{"formula": "Fe3 Mn4 Pt1", "sg": "I4/mmm, No. 139", "xc": "DFT (r2SCAN)", "remark": "doubtful: a missing or small moment may come from starting with too little spin, or none", "density of states within about 0.2 eV of the Fermi level [states/eV per atom]": 1.404}
{"formula": "Mg2TiGeO6", "sg": "R3", "case": "-2.4% biaxial strain in the (10-10) plane", "xc": "GW (G0W0 from PBE)", "calculated smallest direct gap [eV]": 5.442}
{"formula": "omega-phase titanium", "xc": "PBE+SOC", "calculated band gap [eV]": 0.00, "observed": "Ti (hexagonal): band gap = 0 eV (a metal, no gap)"}
{"formula": "Al1 O4 Sc1 Zn1", "sg": "R3m, No. 160", "xc": "DFT (PBEsol)", "electron effective mass [electron masses]": 0.31}
{"formula": "Y2CoGa8", "sg": "P4/mmm", "case": "-2% uniaxial strain along [001]", "xc": "DFT (PBE)", "mean transverse strain [%]": 0.540}
{"formula": "In4P3Cl3", "sg": "Cm", "xc": "MACE-MPA-0 (machine-learned potential)", "formation energy [eV per atom]": -0.51}
{"formula": "silver(II) oxide", "sg": "P4_2/mmc, No. 131", "case": "+0.75% isotropic strain within the (001) plane", "xc": "DFT (r2SCAN)", "remark": "without LO-TO splitting", "highest zone-center phonon [cm⁻¹]": 466}
{"formula": "tungsten disulfide", "sg": "P6_3/mmc, No. 194", "case": "-1% isotropic strain within the (0001) plane", "xc": "GFN1-xTB (tight binding)", "remark": "without LO-TO splitting", "highest zone-center phonon [cm⁻¹]": 455, "observed": "unstrained WS2 (P63/mmc): highest zone-centre phonon = 438.3 cm⁻¹ (powder, 300 K, infrared reflectance)"}